{"compound": "monoclinic InAu₃Y₃Mg₂", "space_group": "Cm, No. 8", "system": "Au-site Hg (next to 2 In, 4 Mg and 3 Y), 1 out of 9", "method": "PET-OMat-S (machine-learned potential)", "substitutional energy [eV]": 0.99}
{"compound": "orthorhombic inverse perovskite Sr₃SiO", "system": "Si-site As, 1 out of 8", "method": "DFT-r2SCAN", "substitutional energy [eV]": -1.40}
{"compound": "hexagonal AgCo₃", "space_group": "P-6m2, No. 187", "system": "Ag-site Zn, 1 out of 9", "method": "DFT-PBEsol", "electronic DOS in a window of about ±0.4 eV centered on the Fermi energy [states/eV per atom]": 0.971, "spin polarization around the Fermi energy [%]": -54.04, "net spin magnetic moment per cell [μ_B]": 41.52, "maximum local spin moment [μ_B]": 1.633}
{"compound": "L12 trinickel aluminide", "method": "EAM (force field)", "modulus of rigidity (Hill average) [GPa]": 43.52, "E_VRH [GPa]": 115.8, "single-crystal elastic constant C11 [GPa]": 146.2, "single-crystal elastic constant C12 [GPa]": 98.27, "single-crystal elastic constant C44 [GPa]": 64.85, "VRH Poisson's ratio": 0.331, "observed": "shear modulus = 77.8 GPa (L1_2), Young's modulus = 203.1 GPa (polycrystal, 298 K), C11 = 230 GPa (L1_2, extrapolated to 0 K), C12 = 149 GPa, C44 = 125 GPa (L1_2, single crystal, 298 K), Poisson's ratio = 0.3 (L1_2)"}
{"compound": "BaO6Br2", "space_group": "C2/c", "system": "neutral O vacancy (site 2 of 3), 36-atom cell", "method": "r2SCAN+rVV10", "remark": "doubtful: it relaxed to a cell whose proportions differ from the given one's by over 8%", "theoretical maximum gap around the Fermi energy [eV]": 3.020, "theoretical E_gap (HOMO-LUMO) [eV]": 3.020}
{"compound": "hexagonal Al₃Ir", "space_group": "P6₃/mmc, No. 194", "system": "Ir-site Pt, dopant: Pt, 5.56%", "method": "DFT-HSE06", "electronic DOS in a window of about ±0.4 eV centered on the Fermi energy [states/eV per atom]": 0.180}
{"compound": "monoclinic In₂CaSr₂As₄(010) surface", "space_group": "C2/m, No. 12", "system": "8.5 Å slab", "method": "DFT-r2SCAN", "ionization potential (IP) [eV]": 3.75}
{"compound": "tetragonal AlW₆Ta", "space_group": "P4/mmm, No. 123", "system": "Al-site Ge, 1 out of 4", "method": "DFT-r2SCAN", "substitutional energy [eV]": 0.77}
{"compound": "hexagonal InSc₄GeC₂(11-20) surface", "space_group": "P-6m2, No. 187", "system": "6.6 Å slab", "method": "DFT (LDA)", "electronic DOS in a window of about ±0.2 eV centered on the Fermi energy [states/eV per atom]": 0.422}
{"compound": "trigonal Zn₂HgSe₂Te(11-20) surface", "space_group": "P3m1, No. 156", "system": "6.3 Å slab", "method": "DFT-r2SCAN", "surface energy per unit area [J m-2]": 0.29}
{"compound": "BaBPO5", "space_group": "P3121", "system": "S substituting for O (next to 1 B and 1 P), 1 in 15", "method": "HSE12", "theoretical maximum gap around the Fermi energy [eV]": 7.441, "theoretical E_gap (HOMO-LUMO) [eV]": 7.441}
{"compound": "trigonal AlZnMg", "space_group": "P31m, No. 157", "system": "neutral Al on the Zn site (next to 3 Al and 6 Mg), 27-atom supercell, referenced to the pure elements", "method": "PET-OMAD-S (machine-learned potential)", "formation energy E_f [eV]": 0.39}
{"compound": "calcite-type indium borate", "method": "DFT-r2SCAN", "V/N [A^3/atom]": 10.5, "observed": "volume = 10.36 Å³/atom (296 K, diffraction)"}
{"compound": "InScSr", "system": "(100) surface slab, thickness ≈ 7 Å, indices referred to the ordered cell, Al substituted for the outermost In", "method": "TM", "workfunction [eV]": 3.23}
{"compound": "monoclinic Al₂Ga₄P₃As₃", "space_group": "Pm, No. 6", "system": "neutral P self-interstitial, 24-site supercell", "method": "DFT-HSE06", "theoretical maximum gap around the Fermi energy [eV]": 0.890, "theoretical E_gap (HOMO-LUMO) [eV]": 0.000}
{"compound": "monoclinic Ga₈TeSe₅S₂", "space_group": "Pm, No. 6", "system": "Ga-site Pb (site 1 of 8), 1 out of 32", "method": "HSE06+D3(BJ)", "theoretical maximum gap around the Fermi energy [eV]": 0.964, "theoretical E_gap (HOMO-LUMO) [eV]": 0.000}
{"compound": "monoclinic Cu₂Au₄Sr₃", "space_group": "C2/m, No. 12", "system": "Cu-site Ag, 1 out of 6", "method": "DFT-r2SCAN", "substitutional energy [eV]": -0.17}
{"compound": "AlK₂F₆", "system": "(10-10) surface slab, thickness ≈ 10 Å, indices referred to the ordered cell, Na substituted for the outermost K", "method": "DFT-PBEsol", "workfunction [eV]": 8.39}
{"compound": "cubic AlCu₄Zr", "space_group": "F-43m, No. 216", "system": "Al-site Sn, 1 out of 4", "method": "HSE12s", "electronic DOS in a window of about ±0.4 eV centered on the Fermi energy [states/eV per atom]": 0.521}
{"compound": "h-BN", "space_group": "P63/mmc", "system": "sheet, 5 layers", "method": "rev-vdW-DF2", "electron affinity χ [eV]": 1.83, "observed": "BN (cubic, F-43m): electron affinity = -0.3 eV"}
{"compound": "nickel trifluoride", "system": "(11-20) surface slab, ~10 Å thick", "method": "DFT-PBEsol", "workfunction [eV]": 8.31}
{"compound": "TlGeF2Br", "space_group": "P21/m", "system": "sheet, 3 layers", "method": "DFT (LDA)", "remark": "doubtful: the cell may not be fully relaxed", "electron affinity χ [eV]": 3.58}
{"compound": "trigonal PdCoSb₂", "space_group": "P-3m1, No. 164", "method": "DFT-r2SCAN", "electronic DOS in a window of about ±0.4 eV centered on the Fermi energy [states/eV per atom]": 0.569}
{"compound": "RbLaSiC4N8", "space_group": "I-4", "system": "neutral Si-on-C antisite, 30-atom cell", "method": "DFT-r2SCAN", "avg. 1NN radial relaxation around the defect (+ outward, − inward) [angstrom]": 0.258, "largest displacement magnitude among host-lattice atoms [angstrom]": 1.094}